DFT results

TiAs$_{2}$O$_{6}$Br$_{2}$ (P$\bar{3}$, no. 147)
functional: r²SCAN+D3(BJ)
elastic stiffness coefficient c$_{44}$: 37.68 GPa
Poisson's ratio (Hill): 0.249

Al$_{2}$RuTi (F$\bar{4}$3m, no. 216)
functional: PET-OMAD-S (machine-learned potential)
remark: without LO-TO splitting
highest Γ-point phonon frequency: 356 cm-1

Mg2SSe (P3m1)
functional: DFT-HSE06
calculated lowest direct bandgap: 3.889 eV

Hf$_{2}$CaSrN$_{4}$ (P4mm, no. 99), -0.8% biaxial strain in the (001) plane
functional: r²SCAN+D3(BJ)
remark: without LO-TO splitting
highest Γ-point phonon frequency: 757 cm-1

CuNi$_{2}$Co (P4/mmm, no. 123)
functional: DFT-PBEsol
remark: without LO-TO splitting
highest Γ-point phonon frequency: 300 cm-1

SnGeS$_{4}$ (P$\bar{4}$2c, no. 112), on the lattice of SnGeSe4
functional: PBEsol0
calculated E$_{gap}$: 2.8 eV

InSc$_{2}$N (P6$_{3}$/mmc, no. 194)
functional: PET-OMat-S (machine-learned potential)
remark: without LO-TO splitting
highest Γ-point phonon frequency: 459 cm-1

Zr5Mo (C2/m)
functional: DFT-r2SCAN
electronic density of states near the Fermi level (within about 0.2 eV): 1.221 states/eV per atom

BaSrSc4S4Se4 (C222), at 4 GPa
functional: PET-OMAD-S (machine-learned potential)
lowest zone-center optical phonon frequency (negative if imaginary): -57.90 cm-1

Zn$_{3}$Au$_{2}$Pt (P4/mmm, no. 123)
functional: DFT-PBEsol
bulk modulus B$_{0}$: 159 GPa

V$_{2}$TaSi$_{6}$ (C222, no. 21)
functional: r²SCAN+SOC
formation energy per atom: -0.4 eV/atom

orthorhombic tridymite (silica) (C222$_{1}$, no. 20), +0.5% biaxial strain in the (001) plane
functional: DFT-PBEsol
mean atomic volume: 15 Å^3/atom
expt.: unstrained SiO2 (C2221): volume = 15.08 Å³/atom (diffraction)

CuF3 (R-3c), +2.4% biaxial strain in the (10-10) plane, other dimensions held
functional: DFT-PBEsol
E$_{strained}$ − E$_{unstrained}$: 5.094 meV per atom
direction-averaged in-plane stress σ$_{ip}$ (positive for tension): 2.765 GPa

AgScMg$_{4}$ (P4/mmm, no. 123)
functional: DFT-HSE06
remark: doubtful: it includes the strain energy of another functional's geometry
formation energy per atom: -0.1 eV/atom

BaInFeF6 (P3m1)
functional: r²SCAN+rVV10
mean atomic volume: 15 Å^3/atom

PdTa (P4/mmm, no. 123)
functional: DFT-PBEsol
bulk resistivity × MFP, directional mean: 7.250 10⁻¹⁶ Ω m²
ab-plane ρ × λ: 7.072 10⁻¹⁶ Ω m²
ρ$_{0}$ × λ (∥ c): 7.635 10⁻¹⁶ Ω m²
Poisson's ratio (Hill): 0.332
speed of sound (longitudinal, polycrystalline): 4.779 km s⁻¹
transverse elastic wave velocity in the polycrystal: 2.396 km s⁻¹